evGW0@r2SCAN predicts that LaScAl2O6 (P-3m1) has a calculated smallest direct gap of 5.955 eV and a median energy of the optical transitions of 12.32 eV.
DFT-PBEsol predicts that BaMoSe3 (P63/mmc) has a net magnetic moment of 0.3 μB/atom.
DFT-PBEsol gives AgAlTiSe4 (I-4, #82) (in the unit cell of AgAlSnSe4) a mean electron effective mass of 0.96 m_e.
HSE06+D3(BJ) gives LiCaCl3 (Cmc21, #36) a calculated smallest direct gap of 7.015 eV.
HSE06+D3(BJ) predicts that ZrTi2SnS8 (P2) has a calculated band gap of 0.8 eV.
N12 predicts that ZrAgZn2 (Fm-3m, #225) (remark: without LO-TO splitting) has a highest zone-center phonon frequency of 211 cm-1.
TASK gives ErSnO (P4/nmm, #129) a density of states within about 0.2 eV of the Fermi level of 1.839 states/eV per atom, a spin polarisation near the Fermi level of -85.83 % and a largest spin moment on one atom of 2.706 μB.
MS2 predicts that CsRbVF2Br4 (I-4m2) (remark: doubtful: it includes the strain energy of another functional's geometry) has a formation energy of -2.0 eV/atom.
DFT-PBEsol gives LaCrCl2F4 (I4/mmm) (+1% biaxial strain in the (001) plane) a lattice constant a of 5.986 Å, a lattice constant c of 10.18 Å, a density of 3.076 g/cm³, a mean distance to the nearest neighbour of 2.067 Å, a shortest distance from Cl to its first shell of neighbours of 2.314 Å and a longest distance from Cl to its first shell of neighbours of 2.314 Å.
DFT-PBEsol predicts that Hf4Cr2IrRh (P4/mmm, #123) has a formation energy of -0.5 eV/atom.
DFT-r2SCAN predicts that manganese(II) selenide (P63/mmc, #194) (up-down-up-down spin configuration) (remark: doubtful: it relaxed to a cell whose proportions differ from the given one's by over 8%) has a largest spin moment on one atom of 4.384 μB and an energy relative to the parallel start of -161.2 meV per Mn atom.
DFT-PBEsol gives MgCuCl3 (R-3, #148) a formation energy of -1.3 eV/atom.
BLYP gives Hf2Ir2Co2ZnIn (P-4m2, #115) (remark: doubtful: it includes the strain energy of another functional's geometry) a formation energy of -0.4 eV/atom.
DFT-HSE06 gives LaTiNbO6 (P-31c, #163) a formation energy of -3.2 eV/atom.
DFT-r2SCAN predicts that Ag2FeCuP2O8 (P-4, #81) has a bulk modulus of 61 GPa.
In the lab, Ba2IrO4 (I4/mmm) shows an ordered moment of 0.34 μB (for Ir, muon spin rotation). vdW-DF-cx predicts that Ba2IrO4 (P4/mmm) has a largest spin moment on one atom of 1.491 μB.